Simulation summary

compound, space group, system, theory, remark, result, expt.
monoclinic La2Ti2O7, "P21, #4", -, r²SCAN, -, lattice parameter a 7.783 Å; b-axis lattice constant 5.562 Å; lattice parameter c 13.08 Å; mass per unit volume 5.759 g/cm³; nearest-neighbor distance averaged over all atoms 1.977 Å; β angle of the conventional unit cell 98.58 deg, "a = 7.81, b = 5.55, c = 13.02 Å (X-ray diffraction, on the paper's own axes), density 5.78 g/cm³ (monoclinic layered perovskite, theoretical density from unit cell)"
cubic AgFeIr2, "Fm-3m, #225", -, PBEsol, -, average volume per atom 14.1 A^3/atom, -
orthorhombic Ca2VO4, "Pbam, #55", ferromagnetic (010) planes stacked antiferromagnetically, r²SCAN, -, average volume per atom 12.0 A^3/atom, -
tetragonal BaNdV2O5, "P4/mmm, #123", -, r²SCAN, doubtful, average volume per atom 13.1 A^3/atom, -
Ca3SeO6, R-3, -, HSE06, -, ΔHf -2.22 eV/atom, -
monoclinic Sn4Si9C, "Cm, #8", +0.8% uniaxial strain parallel to [001], r²SCAN, -, average volume per atom 21.8 A^3/atom, -
rhombohedral Ag3InSe2, "R32, #155", -, r²SCAN, -, density of states N(E) averaged over approximately EF ± 0.2 eV 0.087 states/eV per atom, -
tetragonal Ag4Mg5Tl, "P4/mmm, #123", constrained to the Ag4Mg5Al lattice, PBEsol, -, theoretical band-gap energy 0.00 eV, -
zinc-blende ZnTe, -, -, PBEsol+D3, -, average volume per atom 27.0 A^3/atom, volume 28.22 Å³/atom (diffraction)
rhombohedral Ti4SiC2N3, "R3m, #160", -, PET-OMat-S (machine-learned potential), -, G_Hill 147.5 GPa; Hill-averaged Young's modulus 368.0 GPa; C11 436.2 GPa; C12 151.6 GPa; C13 135.3 GPa; C33 467.2 GPa, -
orthorhombic Ba3SiS, "Imma, #74", -, r²SCAN, -, me* 0.49 m0, -
orthorhombic Cu2ZnTiS2Se2, "Aem2, #39", -, LDA, doubtful: it includes the strain energy of another functional's geometry, ΔHf -0.66 eV/atom, -
Gd2CuO4, I4/mmm, at 4 GPa, PBEsol, -, lattice parameter a 3.833 Å; lattice parameter c 11.64 Å; mass per unit volume 8.581 g/cm³; nearest-neighbor distance averaged over all atoms 2.105 Å; distance from oxygen to the closest atom in its first coordination shell 1.917 Å; longest center-to-vertex distance in the O coordination polyhedron 2.246 Å, "Gd2CuO4 (I4/mmm) at ambient pressure: a = 3.892, c = 11.878 Å (diffraction)"
trigonal Ge2Ga2S5, "P-3m1, #164", biaxially strained by -1.2% in the (0001) plane, r2SCAN+rVV10, -, lattice parameter a 3.587 Å; lattice parameter c 15.12 Å; mass per unit volume 4.388 g/cm³; nearest-neighbor distance averaged over all atoms 2.491 Å; distance from sulfur to the closest atom in its first coordination shell 2.347 Å; longest center-to-vertex distance in the S coordination polyhedron 2.683 Å, -
antiperovskite Sc3TlC, -, -, PET-OMat-S (machine-learned potential), -, average volume per atom 18.9 A^3/atom, -
C4H12Br2CuN20, P4nc, -, HISS, -, magnetic moment 0.03 Bohr magnetons per atom, -
monoclinic CCl3F3Si, "C2/m, #12", -, r2SCAN+D3(BJ), doubtful, hole effective mass (harmonic mean over directions) 2.680 m0, -
Ag2CuAl4, R3m, -3% biaxial strain in the (0001) plane, PBEsol, -, density of states N(E) averaged over approximately EF ± 0.2 eV 0.287 states/eV per atom; ⟨σ∥⟩ (tension positive) -5.450 GPa, -
trigonal W2MoSiC4, "P3m1, #156", biaxially strained by -2% in the (0001) plane, r2SCAN-L, -, density of states N(E) averaged over approximately EF ± 0.4 eV 0.495 states/eV per atom, -
trigonal Nb3Mn5Co3Zn, "P3m1, #156", -, r²SCAN, doubtful, bulk modulus 119 GPa, -
trigonal Sc9Al3O2, "P-3m1, #164", -2.4% uniaxial strain parallel to [11-20], r²SCAN, -, avg. transverse strain εT 0.575 %, -
inverse perovskite Ti3InN, -, biaxially strained by +1% in the (001) plane, PET-OMat-S (machine-learned potential), -, total energy per atom referenced to zero strain 1.184 meV atom⁻¹; ⟨σ∥⟩ (tension positive) 1.302 GPa, -
orthorhombic VNb2WSi4, "Pmmm, #47", at 12 GPa, vdW-DF-cx, -, average volume per atom 13.8 A^3/atom, -
monoclinic Nb2WSe6, "C2/m, #12", -, HSE06+D3(BJ), -, theoretical band-gap energy 0.00 eV, -
MoSn2S4Se2, P-3m1, -, rev-vdW-DF2, -, average volume per atom 22.1 A^3/atom, -
CdHg2S2Se, Cmc21, -, PET-OMat-S (machine-learned potential), -, average volume per atom 27.9 A^3/atom, -
monoclinic C22H18B2, "P21/c, #14", at 2 GPa, rVV10, -, me* 1.61 m0, -
Ga7N3As3Sb, Imm2, -1% uniaxial strain along [100], PET-MAD-S 1.6 (machine-learned potential), -, total energy per atom referenced to zero strain 0.756 meV atom⁻¹; σ_uniaxial (tensile > 0) -1.285 GPa, -
Zr3Pd3Al2Ga, Amm2, -, MACE-MPA-0 (machine-learned potential), doubtful: it relaxed to a cell whose proportions differ from the given one's by over 8%, wavenumber of the lowest-lying optical phonon at the Brillouin zone centre (negative if imaginary) 92.03 cm-1, -
orthorhombic Ca2Pd2Zn, "Immm, #71", "[010], [100] shear strain component = +5.4%", rMS-RPBEl, -, density of states N(E) averaged over approximately EF ± 0.2 eV 0.398 states/eV per atom, -
monoclinic Ba5BiSbO2, "Cm, #8", -, HSE06, -, theoretical band-gap energy 1.53 eV, -
monoclinic La2YScO6, "P21/c, #14", biaxially strained by +0.8% in the (001) plane, PBEsol, -, average volume per atom 14.1 A^3/atom, -